Computed values

As measured, Sr3Ti2O7 (I4/mmm) has a = 3.9 Å (Ruddlesden-Popper n=2). Calculations on Ruddlesden–Popper Sr3Ti2O7 (space group I4/mmm) with B3LYP yield a lattice constant a of 3.927 Å and a lattice constant c of 20.462 Å.
As measured, CoSb2O6 (P42/mnm) has an optical gap of 1.82 eV (powder, UV-visible spectroscopy). With vdW-DF-cx, we obtain for trirutile cobalt antimonate a computed band gap of 0.00 eV.
With r²SCAN0, we obtain for monoclinic samarium phosphate (remark: 4f levels left out) a computed band gap of 8.81 eV.
In experiments on K2CuGa3Se6 (C2/c), the volume is 26.18 Å³/atom (293 K, diffraction). With vdW-DF-cx, we obtain for K2CuGa3Se6 (space group C2/c) a volume of 26.1 Å³/atom.
Calculations on Ti3SiC2 (space group P63/mmc) with SCAN yield an elastic constant C33 of 381 GPa, an elastic constant C44 of 159 GPa and an elastic constant C66 of 150 GPa.
When Sm2O3 (B-form, C2/m) is measured, the optical gap is 5.04 eV (film, 298 K, UV absorption edge). With CAM-B3LYP, we obtain for B-type samarium oxide (single point on the r2SCAN geometry) (remark: 4f levels left out) a computed band gap of 8.47 eV.
Experimentally, CaAl2 (Fd-3m) has a formation enthalpy of -100 kJ/mol. With r²SCANh, we obtain for C15 CaAl2 an energy of formation of -0.36 eV/atom.
Calculations on potassium lutetium tungstate (space group C2/c) with SCAN yield a computed least direct gap of 4.10 eV.
Calculations on LiGaO2 (space group Pna21) with vdW-DF3-opt2 yield an isotropic shear modulus of 47.3 GPa, an isotropic Young's modulus of 121 GPa, an isotropic Poisson's ratio of 0.279, an elastic constant C11 of 171 GPa, an elastic constant C12 of 70.5 GPa and an elastic constant C13 of 53.7 GPa.
As measured, TiO2 (I41/amd) has a formation enthalpy of -938.7 kJ/mol (298 K, NIST-JANAF thermochemical tables). With revPBE, we obtain for anatase TiO2 (space group I41/amd) an energy of formation of -2.89 eV/atom.
In the lab, Fe2B2O5 (P-1) shows a band gap of 3.6 eV (absorption edge from diffuse reflectance). With G0W0@r²SCAN, we obtain for iron pyroborate (space group P-1) (geometry optimized at the r²SCAN+U level) a computed least direct gap of 2.90 eV.
Calculations on cesium zinc tin selenide (Cs2ZnSn3Se8) (space group P212121) with SCAN yield an energy of formation of -0.75 eV/atom.
Calculations on nickelphosphide (trinickel phosphide) with revPBE yield an isotropic shear modulus of 54.4 GPa, an isotropic Young's modulus of 149 GPa, an isotropic Poisson's ratio of 0.370, an elastic constant C11 of 246 GPa, an elastic constant C12 of 169 GPa and an elastic constant C13 of 156 GPa.
As measured, Lu2O3 (Ia-3) has a = 10.391 Å. With HSEsol, we obtain for lutetium oxide (space group Ia-3) a lattice constant a of 10.305 Å.
As measured, LiNbO3 (R3c) has a static permittivity of 28 (single crystal, along polar axis). With DFT-LDA, we obtain for trigonal lithium niobate a static permittivity of 39.5.
With B3LYP, we obtain for orthorhombic LaGaO3 (space group Pnma) (remark: of the electrons alone, at long wavelengths) a refractive index of 2.09 and a birefringence of 0.0257.
In experiments on B6P (R-3m), a = 5.984, c = 11.85 Å (rhombohedral, hexagonal axes). Calculations on boron subphosphide (space group R-3m) with r²SCAN yield a lattice constant a of 5.980 Å and a lattice constant c of 11.829 Å.
As measured, YbAl2 (Fd-3m) has a = 7.877 Å (Cu2Mg type). With vdW-DF2, we obtain for ytterbium dialuminide (space group Fd-3m) a lattice constant a of 7.960 Å.
Calculations on K2EuGeSe5 (space group P21/c) with LAK yield a lattice constant a of 12.030 Å, a lattice constant b of 10.086 Å, a lattice constant c of 8.975 Å and a cell angle β of 90.28 degrees.
As measured, ZrZn2 (Fd-3m) has a saturation moment per atom of 0.04 μB (0 K, sample A). With GGA-PBEsol, we obtain for C15 ZrZn2 a net moment of 0.27 μB/atom.
Experimentally, CeO2 (Fm-3m) has a zone-centre TO phonon of 283 cm⁻¹ (fluorite, ceramic, F1u mode, IR reflectivity fit). With RPBE, we obtain for ceria (CeO2) a TO phonon at Γ of 235 cm⁻¹.
When CdSO4 (Pmn21) is measured, the volume is 12.12 Å³/atom (diffraction). Calculations on α-cadmium sulfate with RPBE yield a volume of 14.0 Å³/atom.
Calculations on Ba2YCu4O8 (space group Cmmm) with r²SCAN+D4 yield a spin moment of Cu of 0.47 μB.
Calculations on cubic double perovskite Ba2YbTaO6 with revPBE+D3 (remark: in its own antiferromagnetic order) yield a net moment of 0.00 μB/atom.